First-principles data

beta-GaS (space group P63/mmc), +3% uniaxial strain along [11-20], other dimensions held | SevenNet-0+D3(BJ) (machine-learned potential) | lowest optical phonon at the zone centre (negative if imaginary) 24.03 cm⁻¹
trigonal SiGe4C (space group P3m1), +2.25% uniaxial strain along [1-100] | r²SCAN | lowest optical phonon at the zone centre (negative if imaginary) 69.90 cm⁻¹
Al3BAs4 (space group Amm2) | mBJ | calculated band gap 1.09 eV
tetragonal BeZnGe2Bi4 (space group I-4) | r²SCAN (remark: without LO-TO splitting) | highest zone-center phonon 425 cm-1
cubic ZnTlF3 (space group Pm-3m) | HSE06+BSE | binding energy of the lowest direct exciton 0.470 eV | refractive index at 589 nm with excitons 2.005
monoclinic Rb2HOBr (space group P21/m), +0.5% uniaxial strain along [001] | HSE06 | calculated smallest direct gap 4.991 eV
CaMgPd2Ge2 (space group P-3m1) | HSE06 | density of states within about 0.2 eV of the Fermi level 0.376 states/eV per atom
chalcopyrite CuInS2 (space group I-42d) | PBEsol | elastic constant C44 38.71 GPa | Poisson's ratio (Hill average) 0.343 | longitudinal speed of sound in a polycrystal 4.793 km/s | transverse speed of sound in a polycrystal 2.342 km/s | elastic Debye temperature 284.9 K [experimental value: Debye temperature = 273 K (calorimetric, low-temperature heat capacity)]
monoclinic InAl2GaAs2Sb2 (space group Pm) | HSE06 | calculated band gap 0.73 eV
Li2ZnSiS4 (space group I-4) | mBEEF | formation energy -1.17 eV/atom
hexagonal MgTi2C (space group P63/mmc) | MACE-MPA-0 (machine-learned potential) | bulk modulus 118 GPa
NiAl4 (space group R-3m) | rev-vdW-DF2 | calculated band gap 0.00 eV